## (010)-oriented AgInTe$_{2}$ surface [Pna2$_{1}$, no. 33], thickness t = 4.5 Å
HSE06 results
electron affinity: 3.44 eV

## BaYPt$_{2}$P$_{2}$ [P-3m1, no. 164]
HISS+SOC results
N(E) within ~0.4 eV of E$_{F}$: 0.196 states/eV per atom

## SrY$_{2}$O$_{4}$ [I4$_{1}$/amd, no. 141], Na atom occupying a Sr lattice site (NaSr), 1-in-4 replacement
HSE06 results
computed largest spacing between adjacent energy levels near the Fermi level: 5.111 eV
computed E$_{LUMO}$ − E$_{HOMO}$: 0.000 eV
net μ$_{spin}$ per cell: 1 Bohr magnetons
maximum atom-resolved spin moment: 0.143 Bohr magnetons
measured: undoped SrY2O4 (Pnma): band gap = 6.1 eV (vacuum-ultraviolet reflectance)

## V5Mo4Rh [P4/mmm], (101) surface, 11.9 Å film
HSE06 results
remark: doubtful: it includes the strain energy of another functional's geometry
E$_{surf}$: 3.19 J/m2